Simulation summary

## magnesium platinum antimonide (Mg<sub>2</sub>Pt<sub>9</sub>Sb) in P4/mmm, Li<sub>Mg</sub> defect, 1 of 8 replaced
DFT-PBEsol results
DOS near E<sub>F</sub> (about ±0.4 eV): 0.610 states/eV per atom

## rock-salt NbC, Ru<sub>Nb</sub> defect, 1 of 16 replaced
r²SCAN+SOC results
substitution energy E<sub>sub</sub>: 3.5 eV

## Pd<sub>6</sub>Sb<sub>2</sub>P in P-62m
DFT-PBEsol results
average volume per atom: 16 Å³ per atom

## Hf<sub>2</sub>TaS<sub>4</sub>Se<sub>2</sub> in P-3m1
rVV10 results
DOS near E<sub>F</sub> (about ±0.4 eV): 0.286 states/eV per atom

## Nb-Mo compound NbMo in P4/nmm, (100) surface, slab thickness = 9.0 Å
DFT (LDA) results
remark: doubtful: it includes the strain energy of another functional's geometry
specific surface energy: 2.9 J/m^2

## Mg-Y-Au compound Mg<sub>3</sub>Y<sub>2</sub>Au<sub>4</sub>, (10-10)-oriented slab, film thickness ~8 Å, plane indexed on the ordered lattice, Ag replacing the outermost Au atoms
rev-vdW-DF2 results
work function Φ: 3.6 eV

## wolframite-type GaTaO<sub>4</sub> in P2/c, Ag<sub>Ga</sub> defect, 1 of 4 replaced
DFT-PBEsol results
computed widest DOS gap near the Fermi level E<sub>F</sub>: 2.237 eV
computed occupied-unoccupied gap: 0.000 eV
expt.: undoped GaTaO4 (P2/c): band gap = 4.61 eV (powder, diffuse reflectance)

## Cs<sub>2</sub>PbSbH in P2<sub>1</sub>/m
PET-MAD-S 1.6 (machine-learned potential) results
arithmetic mean of the Voigt and Reuss shear moduli: 7.65 GPa
Hill-averaged Young's modulus: 19.48 GPa
Hill-averaged Poisson ratio: 0.273
longitudinal wave speed c<sub>L</sub> in a polycrystal: 2.228 km s⁻¹
polycrystalline shear wave velocity: 1.244 km s⁻¹
θ<sub>D</sub> from the mean sound velocity: 120.5 K

## niobium titanium carbide (Nb<sub>2</sub>TiC<sub>3</sub>) in C2/m
r²SCAN+D3(BJ) results
DOS near E<sub>F</sub> (about ±0.4 eV): 0.317 states/eV per atom

## Mn3GeSn2 in P6/mmm, Sb substituting for Sn, 1 in 12
DFT-PBEsol results
substitution energy E<sub>sub</sub>: 0.0 eV

## KMgAsO4 in C2
MACE-MPA-0 (machine-learned potential) results
average volume per atom: 18 Å³ per atom

## magnesium zinc oxide (MgZn<sub>2</sub>O<sub>3</sub>) in Cc, (010) surface, slab thickness = 4.8 Å
BEEF-vdW results
conduction band minimum below the vacuum level: 3.8 eV

## Mn-Ir compound MnIr<sub>5</sub>, (010)-oriented slab, approximately 11 Å thick, with Rh on the outermost Ir sites
DFT-r2SCAN results
magnetic moment: 0.5 Bohr magnetons per atom

## potassium strontium ruthenium oxide (KSr<sub>2</sub>RuO<sub>5</sub>) in Immm, (010) surface, slab thickness = 9.1 Å
DFT-HSE06 results
remark: not the ground state; doubtful: the smearing may have much effect on the result
DOS near E<sub>F</sub> (about ±0.2 eV): 0.110 states/eV per atom
spin polarization near E<sub>F</sub>: 38.29 %

## Pt-Cu compound Pt<sub>7</sub>Cu in Fm-3m, Ni<sub>Pt</sub> defect (next to 12 Pt), 1 of 28 replaced
DFT-HSE06 results
DOS near E<sub>F</sub> (about ±0.4 eV): 0.836 states/eV per atom

## hafnium silicide (Hf<sub>2</sub>Si) in P-62m
DFT (LDA) results
formation energy: -0.7 eV per atom
expt.: Hf2Si (I4/mcm): formation enthalpy = -188.3 kJ/mol

## Ta-Nb-Ru compound Ta<sub>2</sub>NbRu in Fm-3m, (110) surface, slab thickness = 9.0 Å
DFT-PBEsol results
specific surface energy: 2.8 J/m^2

## strontium magnesium gallium germanide (SrMgGaGe<sub>2</sub>) in I-4m2, neutral V<sub>Mg</sub> defect, 25-atom host supercell
DFT-PBEsol results
DOS near E<sub>F</sub> (about ±0.4 eV): 0.332 states/eV per atom

## MoIr5 in C2/m, (010) surface, 3.8 Å film
PET-MAD-S 1.6 (machine-learned potential) results
specific surface energy: 3.0 J/m^2

## NiCu3O6 in Cmmm
r²SCAN+rVV10 results
DOS near E<sub>F</sub> (about ±0.4 eV): 0.306 states/eV per atom
spin polarization near E<sub>F</sub>: -11.08 %
largest single-site spin moment (m<sub>max</sub>): 0.950 μB

## Sn<sub>8</sub>Ge<sub>3</sub>Si<sub>5</sub> in Pm, In<sub>Sn</sub> defect (site 7 of 8), 1 of 16 replaced
DFT-HSE06 results
remark: doubtful: it includes the strain energy of another functional's geometry
substitution energy E<sub>sub</sub>: 0.2 eV

## Cu2CdSiS2Se2 in Fmm2
DFT-PBEsol results
lowest q = 0 optical phonon frequency ν<sub>opt</sub> (minus sign if imaginary): 48.43 1/cm

## Zr-Fe-Ga compound ZrFe<sub>5</sub>Ga<sub>7</sub> in Cm
DFT-HSE06 results
DOS near E<sub>F</sub> (about ±0.4 eV): 0.300 states/eV per atom
spin polarization near E<sub>F</sub>: -22.28 %
largest single-site spin moment (m<sub>max</sub>): 2.981 μB

## ZnInPS (11-20) in R3m, slab thickness = 12.0 Å
DFT-HSE06 results
computed lowest direct bandgap: 2.308 eV

## Hf5Se8 in C2/m
OFR2 results
DOS near E<sub>F</sub> (about ±0.4 eV): 0.403 states/eV per atom

## CdZn<sub>3</sub>S<sub>3</sub>Te (010) in Cm, slab thickness = 9.9 Å
BEEF-vdW results
computed lowest direct bandgap: 1.727 eV

## Pt3NiAl2 in C2/m, Ag substituting for Pt (next to 6 Al, 2 Ni and 4 Pt), 1 in 18
r²SCAN+SOC results
DOS near E<sub>F</sub> (about ±0.4 eV): 0.367 states/eV per atom

## LaBrI<sub>2</sub> (001) in P2<sub>1</sub>/m, slab thickness = 15.0 Å
SOGGA results
VBM depth below vacuum: 6.4 eV

## Li3PrSb2 in #164
WC results
magnetic moment: 0.3 Bohr magnetons per atom

## Rh-Co-Ni-Al compound RhCoNiAl<sub>3</sub> in P4mm
DFT-PBEsol results
lattice constant a: 2.909 Å
c-axis length: 8.574 Å

## HfNb<sub>3</sub>CN<sub>2</sub> in C2, Si<sub>C</sub> defect, 1 of 5 replaced
SG4 results
remark: doubtful: it includes the strain energy of another functional's geometry
substitution energy E<sub>sub</sub>: 3.9 eV

## Fe-Ir-Sn compound Fe<sub>6</sub>IrSn in C2/m
DFT-HSE06 results
average volume per atom: 14 Å³ per atom